Computed values

## MgZnO2 [P3m1], P = 2.5 GPa
DFT-PBEsol results
average volume per atom: 12 Å^3/atom

## TiCrCSi [R3m], [0001] axis strained uniaxially by -1.5%
DFT-r2SCAN results
average volume per atom: 12 Å^3/atom

## LaAlO3 [I4/mcm]
DFT (LDA) results
average volume per atom: 11 Å^3/atom
observed: LaAlO3 (Pm-3m): volume = 11.11 Å³/atom (diffraction)

## Mo6FeSe8 [R-3]
DFT-PBEsol results
average volume per atom: 19 Å^3/atom

## Be3MgO4 [I-42m]
PET-OMat-S (machine-learned potential) results
average volume per atom: 8 Å^3/atom

## SrCaMn2O6 [P4/mmm]
DFT-PBEsol results
remark: not the ground state
average volume per atom: 11 Å^3/atom

## Ga5BP6 [Cm]
GFN1-xTB (tight binding) results
average volume per atom: 21 Å^3/atom

## NaLi2F3 [P2_1/m]
DFT-PBEsol results
average volume per atom: 10 Å^3/atom

## Zn2Sc2O5 [P63/mmc]
DFT-PBE results
average volume per atom: 13 Å^3/atom

## La2SiGe [Pmn2_1]
DFT (LDA) results
average volume per atom: 25 Å^3/atom

## MnPdTe2 [P-3m1], [0001] axis strained uniaxially by -1%
DFT-PBEsol results
average volume per atom: 21 Å^3/atom

## PtPdTe4 [P21/c]
DFT-r2SCAN results
average volume per atom: 25 Å^3/atom